DFT results

We ran GGA-PBEsol on TaSrN2 in R-3m and found that its density of states within about 0.2 eV of the Fermi energy is 0.338 states/eV per atom, its mean carrier speed at the Fermi energy is 5.823 10⁵ m/s, its polarization-averaged intraband plasma energy is 5.235 eV, its Drude plasma frequency for light polarized in the basal plane is 5.612 eV, its c-axis unscreened plasma energy is 4.385 eV and its direction-averaged ρλ is 11.84 10⁻¹⁶ Ω m². We ran PET-OMat-S (machine-learned potential) on ordered BaMg1.5Cd0.5Ge2 in C222 and found that its formation enthalpy is -0.45 eV per atom. When orthorhombic NbKO3 ([001]–[100] shear strain: +3.38%) is calculated with r2SCAN+D3(BJ)-ATM, the static dielectric constant κ is 44.6. As measured, unstrained NbKO3 (perovskite, Amm2) has a static permittivity of 700 (298 K). When Ba2NiCu in R3m (on the lattice of Ba2PtCu) is calculated with LDA, the density of states within about 0.2 eV of the Fermi energy is 0.951 states/eV per atom and the mean carrier speed at the Fermi energy is 2.910 10⁵ m/s. We ran GGA-PBEsol on Hg5S4Se in I4/mmm (remark: without LO-TO splitting) and found that its ω_max(Γ) is 241 cm⁻¹. We ran PET-OMat-S+D3(BJ) (machine-learned potential) on V2MgI6 in C2/m and found that its compression modulus is 23 GPa. When Al2NiMo in P4/mmm is calculated with SevenNet-l3i5 (machine-learned potential) (remark: doubtful: it relaxed to a cell whose proportions differ from the given one's by over 8%), the compression modulus is 159 GPa. We ran M06-SX on BSi2P in I-42d and found that its calculated direct band gap is 0.892 eV. When ordered LiIn0.5Ga0.5S2 in I-4 (at 8 GPa) is calculated with r²SCAN, the calculated band gap is 3.51 eV. We ran HSE06 on Sc6Bi2SbS3 in C2/m (-1.6% uniaxial strain along [010]) and found that its mean atomic volume is 21.3 A^3/atom. When LaFBrI in R3m is calculated with rVV10, the wavenumber of the lowest-lying optical phonon at the Brillouin zone centre (negative if imaginary) is 73.23 cm⁻¹. We ran PET-OMAD-S (machine-learned potential) on theta-Al2Cu in I4/mcm and found that its mean atomic volume is 14.5 A^3/atom. Experimentally, it has a volume of 14.96 Å³/atom (diffraction).